{"formula": "HfTi2Mo3N6 (hafnium titanium molybdenum nitride)", "sg": "P3m1", "case": "+1.6% biaxial strain parallel to (0001)", "xc": "PET-OMAD-S (machine-learned potential)", "volume per atom [Å3/atom]": 10.2}
{"formula": "NiFe2 intermetallic", "sg": "Fm-3m", "xc": "revPBE", "magnetic moment [μ_B/atom]": 2.14}
{"formula": "HfZr", "sg": "Pm-3m", "xc": "DFT (PBE)", "remark": "doubtful: it includes the strain energy of another functional's geometry", "E − E(CuPt-type) [meV per atom]": 75.91}
{"formula": "MoN", "sg": "F-43m", "xc": "DFT (PBE)", "average DOS within approximately ±0.2 eV of the Fermi level [states/eV per atom]": 1.015, "mean Fermi velocity ⟨vF⟩ [10⁵ m/s]": 3.960}
{"formula": "hexagonal GaN", "case": "-0.75% biaxial strain parallel to (0001)", "xc": "GFN1-xTB (tight binding)", "volume per atom [Å3/atom]": 12.8, "experiment": "unstrained GaN (P63mc): volume = 11.52 Å³/atom (diffraction)"}
{"formula": "TiCoCu2 intermetallic", "sg": "P4mm", "case": "+0.5% biaxial strain parallel to (001)", "xc": "r2SCAN meta-GGA", "electronic DOS g(EF) [states/eV per atom]": 0.452, "mean Fermi velocity ⟨vF⟩ [10⁵ m/s]": 3.504}
{"formula": "Co4GeSi3", "sg": "R3", "case": "+1.5% biaxial strain parallel to (0001)", "xc": "r2SCAN meta-GGA", "volume per atom [Å3/atom]": 11.1}
{"formula": "Pd3Ni3In2Sb2 (palladium nickel indium antimonide)", "sg": "Pmm2", "xc": "LAK", "average DOS within approximately ±0.2 eV of the Fermi level [states/eV per atom]": 0.477}
{"formula": "Na4Br3Cl", "sg": "Pm-3m", "xc": "HSE06 hybrid DFT", "calculated E_gap [eV]": 5.51}
{"formula": "RbBH8O7", "sg": "P-1", "xc": "DFT-LDA", "electron band mass [m₀]": 2.24}
{"formula": "FePSe3", "sg": "R-3", "case": "under 3 GPa", "xc": "DFT-LDA", "remark": "doubtful", "average DOS within approximately ±0.2 eV of the Fermi level [states/eV per atom]": 0.575}
{"formula": "KMoO4 (potassium molybdenum oxide)", "sg": "I41/a", "xc": "DFT (PBE)", "calculated E_gap [eV]": 0.00}
{"formula": "PbSi4C3Ge2", "sg": "R3m", "case": "under 6 GPa", "xc": "r2SCAN+rVV10", "cell parameter a [angstrom]": 3.111, "lattice constant c [angstrom]": 51.29, "ρ_calc [g/cm3]": 5.803, "mean nearest-neighbour distance [angstrom]": 2.067, "shortest Pb–neighbor distance in the first coordination shell [angstrom]": 2.364, "longest center-to-vertex distance in the Pb coordination polyhedron [angstrom]": 2.364}
{"formula": "ReAg2Cl6 (rhenium silver chloride)", "sg": "R-3", "xc": "rVV10", "remark": "not the ground state", "orientationally averaged effective hole mass (harmonic average) [m₀]": 1.706, "largest on-site spin moment [Bohr magnetons]": 1.741}
{"formula": "Mn3Fe3SnGe (manganese iron tin germanide)", "sg": "P-6m2", "case": "under 5 GPa", "xc": "DFT (PBEsol)", "average DOS within approximately ±0.2 eV of the Fermi level [states/eV per atom]": 0.810, "DOS spin polarization near EF [%]": 21.00, "largest on-site spin moment [Bohr magnetons]": 1.705}
{"formula": "Pb2SbNbO6", "sg": "Amm2", "case": "+2.4% biaxial strain parallel to (001)", "xc": "DFT (PBE)", "electron band mass [m₀]": 0.52}
{"formula": "ZrHfMo2Si4 (zirconium hafnium molybdenum silicide)", "sg": "Pmm2", "xc": "r2SCAN meta-GGA", "volume per atom [Å3/atom]": 16.5}
{"formula": "Sn2GeSi", "sg": "R3m", "case": "+2.4% biaxial strain in the (0001) plane", "xc": "DFT-LDA", "E_strain [meV per atom]": 12.26, "avg. in-plane stress (+ = tension) [GPa]": 2.925}
{"formula": "Rb2AuGaCl6 (rubidium gold gallium chloride)", "sg": "Fm-3m", "xc": "DFT (PBEsol)", "volume per atom [Å3/atom]": 25.5}
{"formula": "CdHg5S6 (cadmium mercury sulfide)", "sg": "Pm", "case": "(001) plane strained biaxially by -2.25%, remaining dimensions unchanged", "xc": "DFT (PBE)", "mean nearest-neighbour distance [angstrom]": 2.544, "shortest Hg–neighbor distance in the first coordination shell [angstrom]": 2.548, "longest center-to-vertex distance in the Hg coordination polyhedron [angstrom]": 2.561}
{"formula": "LiMg2Hg intermetallic", "sg": "Fm-3m", "xc": "PBE+D3(BJ)", "calculated E_gap [eV]": 0.00}
{"formula": "ZrSnN2Cl2", "case": "2D sheet", "xc": "DFT (PBEsol)", "cell parameter a [angstrom]": 3.492, "unit-cell edge length b [angstrom]": 6.345, "mean nearest-neighbour distance [angstrom]": 2.304, "distance between the outermost atomic planes [angstrom]": 6.420, "shortest N–neighbor distance in the first coordination shell [angstrom]": 2.087, "longest center-to-vertex distance in the N coordination polyhedron [angstrom]": 2.307}
{"formula": "SiO2", "sg": "Pna21", "case": "+3% uniaxial strain along [001]", "xc": "MACE-MPA-0 (machine-learned potential)", "volume per atom [Å3/atom]": 16.1, "experiment": "unstrained SiO2 (P3221): volume = 12.55 Å³/atom (diffraction)"}
{"formula": "Sr3CaPtO6 (strontium calcium platinum oxide)", "sg": "R-3c", "xc": "DFT (PBE)", "wavenumber of the lowest-lying optical phonon at the Brillouin zone centre (negative if imaginary) [cm-1]": 104.7, "average high-frequency dielectric constant": 4.551, "mean long-wavelength refractive index": 2.133, "optical anisotropy Δn (ne − no)": 0.077}
{"formula": "NaCrTe2 (sodium chromium telluride)", "sg": "R-3m", "xc": "DFT (PBE)", "ΔEf [eV/atom]": -0.50}
{"formula": "VSiC2", "sg": "P3m1", "case": "-1.6% biaxial strain parallel to (0001)", "xc": "DFT (PBEsol)", "average DOS within approximately ±0.2 eV of the Fermi level [states/eV per atom]": 0.447, "E_strain [meV per atom]": 7.547, "avg. in-plane stress (+ = tension) [GPa]": -6.933}
{"formula": "Ga2Al2SbAs3", "sg": "P-4m2", "xc": "PET-OMAD-S (machine-learned potential)", "wavenumber of the lowest-lying optical phonon at the Brillouin zone centre (negative if imaginary) [cm-1]": 59.99}
{"formula": "NbSeTe", "sg": "P63mc", "xc": "TPSS", "average DOS within approximately ±0.2 eV of the Fermi level [states/eV per atom]": 0.999}
{"formula": "Nb2CN", "sg": "R-3m", "case": "-1% biaxial strain parallel to (10-10)", "xc": "DFT-LDA", "average DOS within approximately ±0.2 eV of the Fermi level [states/eV per atom]": 0.318, "mean Fermi velocity ⟨vF⟩ [10⁵ m/s]": 7.352}
{"formula": "WMoS3Se", "case": "2D sheet, +1.6% in-plane uniaxial strain perpendicular to the shortest lattice vector", "xc": "GLLB-SC", "calculated E_gap [eV]": 2.11}
{"formula": "Sn6SiO8", "sg": "P63mc", "xc": "r2SCAN0", "calculated E_gap [eV]": 3.61}
{"formula": "zinc blende AlP", "case": "-2.4% biaxial strain parallel to (110)", "xc": "TPSS", "volume per atom [Å3/atom]": 20.0}